Calculated properties

GaAl2P3 (space group P3m1)
functional: MACE-MPA-0 (machine-learned potential)
remark: without LO-TO splitting
top zone-centre optical mode: 436 1/cm

rock-salt tin(II) selenide
functional: DFT (LDA)
mean atomic volume: 26 Å³/atom
experiment: volume = 27.27 Å³/atom (diffraction)

trigonal InAlB₂N₄ (space group P3m1, trigonal), with the lattice vectors of GaAlB₂N₄
functional: rev-vdW-DF2
average nearest-neighbor distance ⟨d_NN⟩: 1.708 Å
avg. NN distance at the In site (3 neighbors): 1.999 Å

rhombohedral Pt₃NiAl₄ (space group R3, rhombohedral), -0.5% biaxial strain parallel to (0001)
functional: EAM (force field)
mean atomic volume: 15 Å³/atom

cubic CoCuAl (space group F4̄3m, cubic)
functional: PET-OMat-S (machine-learned potential)
longitudinal sound velocity v_l (polycrystalline): 4.614 km s⁻¹
polycrystalline transverse sound velocity: 0.799 km s⁻¹
Debye temperature (elastic): 112.7 K

monoclinic FeCoNi₂ (space group C2/m, monoclinic)
functional: LAK
magnetic moment: 1.5 μB/atom

rhombohedral InGa₆As₇ (space group R3m, rhombohedral)
functional: PET-MAD-S 1.6+D3(BJ) (machine-learned potential)
lowest zone-center optical phonon frequency (negative if imaginary): 31.28 1/cm

monoclinic ordered Hf₁.₅Zr₁.₅N₂ (space group Cm, monoclinic)
functional: DFT-PBEsol
mean atomic volume: 14 Å³/atom

Bi₂Se₃ (bismuth triselenide), nanosheet, biaxially strained in plane by +1.6%
functional: DFT-PBEsol
strain energy: 2.003 meV per atom
mean in-plane stress (σ_xx + σ_yy)/2 (negative in compression): 0.503 N/m

Nb2MoReSeS7, sheet
functional: DFT-PBE
average DOS within approximately ±0.2 eV of the Fermi level: 0.339 states/eV per atom

monoclinic TaVO₅ (space group Pm, monoclinic)
functional: DFT (LDA)
remark: doubtful
average electron effective mass: 0.96 m₀

tetragonal CuMn₇C₂ (space group P4/mmm, tetragonal)
functional: PET-OMat-S (machine-learned potential)
ΔE_f: 0.1 eV/atom